With PBE, we obtain for LuCuSn in P6₃mc an average volume per atom of 21.2 A^3/atom.

With Stillinger-Weber (force field), we obtain for Zn5Se3Te2 in Imm2 (+1% uniaxial strain along [001]) an average volume per atom of 25.1 A^3/atom.

With WC, we obtain for B2 PdIn (+3% biaxial strain in the (001) plane) an average volume per atom of 17.5 A^3/atom.

When unstrained ZnGeN2 (Pna21) is measured, the volume is 11.40 Å³/atom (diffraction). Calculations on ZnGeN2 in R3m (-1% uniaxial strain along [0001]) with PBEsol yield an average volume per atom of 11.5 A^3/atom.

Experiment gives MnAs (Pnma) a volume of 16.73 Å³/atom (diffraction). With PBEsol, we obtain for MnAs in P6₃/mmc an average volume per atom of 14.9 A^3/atom.

With MACE-MPA-0 (machine-learned potential), we obtain for TiTaSi₄ in Amm2 (+0.75% biaxial strain in the (001) plane) an average volume per atom of 14.6 A^3/atom.

In experiments on unstrained BN (F-43m), the volume is 5.91 Å³/atom (diffraction). Calculations on BN in Fmm2 (-1.2% biaxial strain in the (010) plane) with LDA yield an average volume per atom of 8.3 A^3/atom.

With optB88-vdW, we obtain for Bi₄SeS in P-3m1 an average volume per atom of 31.2 A^3/atom.

Calculations on Sr₂TiSnO₆ in P4/mmm with MACE-MPA-0 (machine-learned potential) yield an average volume per atom of 13.0 A^3/atom.

With PBEsol, we obtain for InAl₂P₂As in P3m1 an average volume per atom of 22.8 A^3/atom.

Measurements on AlAs (F-43m) find a volume of 22.67 Å³/atom (diffraction). Calculations on rock-salt AlAs in Fm-3m with PBEsol yield an average volume per atom of 18.2 A^3/atom.

Measurements on TiN (Fm-3m) find a volume of 9.49 Å³/atom (diffraction). Calculations on TiN in P6₃/mmc with LDA yield an average volume per atom of 9.2 A^3/atom.

Calculations on In3GaTe4 in I422 (-2.4% uniaxial strain along [001]) with MACE-MPA-0 (machine-learned potential) yield an average volume per atom of 32.3 A^3/atom.

Experiment gives unstrained SrBi2O6 (P-31m) a volume of 15.77 Å³/atom (diffraction). Calculations on SrBi2O6 in P-31m (+3% uniaxial strain along [0001]) with PBEsol yield an average volume per atom of 16.3 A^3/atom.

With PET-OMAD-S (machine-learned potential), we obtain for Ag3Cu3Sn2 in Pm (+3% biaxial strain in the (001) plane) an average volume per atom of 16.5 A^3/atom.

In the lab, unstrained La3InN (Pm-3m) shows a volume of 26.96 Å³/atom (diffraction). With MACE-MPA-0 (machine-learned potential), we obtain for antiperovskite La₃InN (-1% biaxial strain in the (001) plane) an average volume per atom of 26.5 A^3/atom.